Computed values

CrSi₂ (space group P6₄22) was studied in PBE, where its lowest zone-center optical phonon frequency (negative if imaginary) equals 201.8 cm^-1.
Within PBE+D3(BJ), SnSSe (space group P-3m1) (-2.4% biaxial strain parallel to (0001), zero out-of-plane strain) is found to have a lowest zone-center optical phonon frequency (negative if imaginary) of 30.29 cm^-1.
gamma-Ge₃N₄ was studied in PBE, where its lowest zone-center optical phonon frequency (negative if imaginary) equals 142.6 cm^-1, its ε_∞ (isotropic average) equals 7.079, its polarization-averaged long-wavelength refractive index equals 2.661 and its optical birefringence (extraordinary minus ordinary) equals 0.000. Measurements on it find a refractive index of 2.4 (Brillouin scattering combined with laser ultrasonics).
Within PET-MAD-S 1.6 (machine-learned potential), a free-standing 2D crystal of SrHfS₆ is found to have a lowest zone-center optical phonon frequency (negative if imaginary) of 49.56 cm^-1.
Within SevenNet-l3i5 (machine-learned potential), ZrMo3Si8 (space group C222) is found to have a lowest zone-center optical phonon frequency (negative if imaginary) of 96.55 cm^-1.
ordered Sn₀.₁₂₅Si₀.₈₇₅C (space group P3m1) was studied in r2SCAN+D3(BJ), where its lowest zone-center optical phonon frequency (negative if imaginary) equals 81.48 cm^-1, its ε_∞ (isotropic average) equals 6.923, its polarization-averaged long-wavelength refractive index equals 2.631 and its optical birefringence (extraordinary minus ordinary) equals 0.082.
LiMgPt₄ (space group P-6) was studied in MACE-MPA-0 (machine-learned potential), where its lowest zone-center optical phonon frequency (negative if imaginary) equals 63.74 cm^-1.
Zr₄W₃N₇ (space group C2/m) was studied in PET-MAD-S 1.6 (machine-learned potential), where its lowest zone-center optical phonon frequency (negative if imaginary) equals -171.7 cm^-1.
Within SevenNet-0 (machine-learned potential), Ta2S5 (space group Pmm2) is found to have a lowest zone-center optical phonon frequency (negative if imaginary) of -79.84 cm^-1.
pyrochlore In₂Ge₂O₇ (under an applied pressure of 3 GPa) was studied in PBEsol, where its lowest zone-center optical phonon frequency (negative if imaginary) equals 63.56 cm^-1, its ε_∞ (isotropic average) equals 4.685, its polarization-averaged long-wavelength refractive index equals 2.164 and its optical birefringence (extraordinary minus ordinary) equals 0.000.
NaTlF₄ (space group R-3m) was studied in PBE, where its lowest zone-center optical phonon frequency (negative if imaginary) equals 106.4 cm^-1.
Hg2SSe (space group P3m1) (-2% biaxial strain in the (0001) plane) was studied in WC, where its lowest zone-center optical phonon frequency (negative if imaginary) equals 18.14 cm^-1.